Within PBEsol, trigonal Ga₃InY₂N₆ in P31m ((0001) plane strained biaxially by -2%) is found to have a strain perpendicular to the (0001) plane of 1.714 %. Within WC, tetragonal Zn₂AuNi₂Ti in P4mm ((100) plane strained biaxially by -2.4%) is found to have a DOS near E_F (about ±0.2 eV) of 0.707 states/eV per atom. Within r²SCAN, monoclinic Al₂In₃P₄Sb in Cm is found to have an atomic volume of 25.2 Å^3/atom. trigonal Au₆Cs₄S₅ in P31m (uniaxial strain ∥ [112̄0]: -0.5%) was studied in PBEsol, where its lattice parameter a equals 10.22 Å, its c equals 5.330 Å, its D_calc equals 6.482 g cm⁻³, its average nearest-neighbor distance equals 2.620 Å, its shortest bond length from Cs to its first coordination sphere equals 3.482 Å and its maximum distance from Cs to its first-shell neighbors equals 4.438 Å. As measured, unstrained Au6Cs4S5 (P31m) has a = 10.243, c = 5.29 Å (diffraction). cubic CsO4Cl in F-43m was studied in PBE, where its total (electronic + ionic) dielectric constant equals 5.6. cubic AlZnAu in F4̄3m (constrained to the PtZnAl lattice) was studied in PBE, where its DOS near E_F (about ±0.2 eV) equals 0.325 states/eV per atom and its average electron speed at the Fermi level equals 12.29 10⁵ m/s. tetragonal Zr₂SrBaO₆ in I4/mmm was studied in PET-OMat-S (machine-learned potential), where its atomic volume equals 14.9 Å^3/atom. Within LDA, tetragonal Cr₂MgO₄ in I4₁/amd is found to have a computed smallest direct gap of 1.206 eV. In the lab, Cr2MgO4 (Fd-3m) shows a band gap of 3.1 eV (nanostructure). Within PET-OMat-S (machine-learned potential), orthorhombic NiCoFe in Imm2 ([010] axis strained by +1%, remaining dimensions unchanged) is found to have a strain-induced change in total energy of 0.854 meV per atom and a uniaxial stress (+ tensile, − compressive) of 2.408 GPa. trigonal Sn₂Sb₂O₅ in P3̄m1 was studied in r²SCAN+rVV10, where its computed E_gap equals 0.00 eV. NaLiTaNbO6 in R3 (+1% uniaxial strain along [1-100], other dimensions held) was studied in RPBE (remark: doubtful), where its directionally averaged hole effective mass (harmonic mean) equals 3.170 m_0. Within PBEsol, orthorhombic MgGeO₂ in Amm2 is found to have an atomic volume of 11.6 Å^3/atom. tetragonal ZrHfAs₃Se in P4mm ((110) plane strained biaxially by +2%) was studied in LDA, where its strain perpendicular to the (110) plane equals -0.994 %. Within HSE06, orthorhombic MnMgF₄ in Cmmm ([010] axis strained by +3%, remaining dimensions unchanged) is found to have a computed E_gap of 5.09 eV. trigonal Mo₂WN₃ in P3̄m1 (uniaxial strain ∥ [0001]: -1%) was studied in r²SCAN, where its computed E_gap equals 0.00 eV. Within PBEsol, monoclinic Cd₂MgSeTe₂ in Cm is found to have a shortest bond length from Mg to its first coordination sphere of 2.563 Å and a maximum distance from Mg to its first-shell neighbors of 2.793 Å.